First-principles data

Formula, Symmetry, Case, Method, Remark, Result, lab value
monoclinic Na₂ZnGeO₄, "C2/m, no. 12", -, GGA-PBE, -, isotropic shear modulus μ (Hill approximation) 61.86 GPa; VRH Young's modulus 156.3 GPa; ν_VRH 0.263; polycrystalline longitudinal elastic wave velocity vl 6.354 km/s; transverse wave speed cT in a polycrystalline solid 3.604 km/s, -
galena (lead sulfide), "Fm3̄m, no. 225", "(110) slab, 4.2 Å thick layer", GGA-PBEsol, -, conduction band minimum below the vacuum level 3.2 eV, PbS (Fm-3m): electron affinity = 4.6 eV (300 K)
LuScSi2O7, C2, "P substituting for O (site 3 of 4), 1 in 21", GGA-PBEsol, -, calculated largest energy gap near the Fermi level 2.544 eV; calculated E_gap (HOMO-LUMO) 0.862 eV, -
monoclinic Sn₂S₃Se, "Pm, no. 6", "2D form, 2 monolayers", r2SCAN+rVV10, -, conduction-band effective mass 0.36 m₀, -
MnCo₂Si, -, "film with its surfaces parallel to the (110) planes, approximately 8 Å thick, with Rh on the outermost Co sites", GGA-PBEsol, -, D(E) averaged from about 0.2 eV below to about 0.2 eV above EF 0.547 states/eV per atom; spin polarization near the Fermi level 10.58 %; maximum local spin moment 3.483 Bohr magnetons, -
La2ScAlO6, R-3, -, GGA-PBEsol, -, volume per atom 12 Å3/atom, -
Bi2InSbTe6, -, "neutral Te vacancy (next to 3 Bi, 1 In and 2 Sb) in a sheet, 20-atom cell", GGA-PBEsol, -, vertical distance between the top and bottom atoms 7.330 Å; mean outward relaxation of the nearest neighbours around the defect -0.116 Å; largest displacement of a host atom 0.401 Å, -
HfTiIr2Si4, Pm, -, r²SCAN, -, D(E) averaged from about 0.4 eV below to about 0.4 eV above EF 0.461 states/eV per atom, -
W6C5, C2/m, "(110) surface, 8.7 Å film", r2SCAN+rVV10, -, D(E) averaged from about 0.2 eV below to about 0.2 eV above EF 0.327 states/eV per atom, -
Mg4I5Br3, Cm, -, PBE+D3(BJ), -, "isotropic shear modulus μ (Hill approximation) 10.24 GPa; VRH Young's modulus 25.77 GPa; ω_max(Γ) of the simulation cell 280.3 cm-1; energy of mixing ΔE_mix (reference states: MgBr₂ and MgI₂, both in space group P3̄m1) 12.89 meV per atom; ν_VRH 0.259", -
tetragonal In₅PAs₄, "I4̄m2, no. 119", -, PET-MAD-S 1.6 (machine-learned potential), -, c44 34.00 GPa; ν_VRH 0.311; Vickers hardness predicted by an empirical model 3.747 GPa; polycrystalline longitudinal elastic wave velocity vl 4.092 km/s; transverse wave speed cT in a polycrystalline solid 2.145 km/s; Debye temperature from elastic wave velocities 235.6 K, -
monoclinic BiSb₃Te₆, "Pm, no. 6", "2D form, 2 monolayers", r2SCAN+D4, -, VBM depth below vacuum 4.8 eV, -
monoclinic magnesium metavanadate (MgV₂O₆), "C2/m, no. 12", -, PET-OMat-S (machine-learned potential), -, volume per atom 14 Å3/atom, volume = 11.28 Å³/atom (diffraction)
MgZnO2, P3m1, "(11-20) surface, 9.8 Å film", BLYP, -, VBM depth below vacuum 5.5 eV, -
orthorhombic CdHgS₂(100), "Pmn2₁, no. 31", 4.2 Å thick layer, HSE06@PBE, -, conduction band minimum below the vacuum level 3.8 eV, -
TaN, P-62m, "(10-10) surface, 16.5 Å film", MACE-MPA-0 (machine-learned potential), -, surface energy σ 1.7 J m⁻², -
SiSn, Ama2, -, GGA-PBEsol, -, D(E) averaged from about 0.4 eV below to about 0.4 eV above EF 0.400 states/eV per atom, -
rhombohedral BaSrCuO₂Br, "R3m, no. 160", -, GLLB-SC, -, calculated minimum direct energy gap 5.117 eV, -
trigonal SnGe₂, "P3m1, no. 156", "Al substituting for Ge (Al_Ge) (next to 4 Sn), substituted fraction x = 1/16", r2SCAN+rVV10, doubtful: it includes the strain energy of another functional's geometry, substitutional energy 0.5 eV, -
trigonal K₂PdC₂, "P3̄m1, no. 164", "neutral Pd vacancy (V_Pd), 30-atom host supercell, chemical potentials taken from the elemental phases", SevenNet-l3i5 (machine-learned potential), -, E_f 1.7 eV, -
trigonal AlGaP₂(112̄0), "P3m1, no. 156", 5.8 Å thick layer, GGA-PBE, -, mean distance to the closest neighbouring atom 2.348 Å; height difference between the highest and lowest nuclei in the film 4.254 Å; minimum nearest-neighbour distance 2.318 Å, -
CdZnS2, P-4m2, "neutral Cd-on-S antisite, 32-atom cell, from the pure elements", WC, doubtful: it includes the strain energy of another functional's geometry, E_f 4.3 eV, -
monoclinic AlIn₂GaP₄, "Pm, no. 6", -, r²SCAN, -, volume per atom 23 Å3/atom, -
trigonal tellurium, -, -, DFT-LDA, -, volume per atom 31 Å3/atom, volume = 33.77 Å³/atom (diffraction)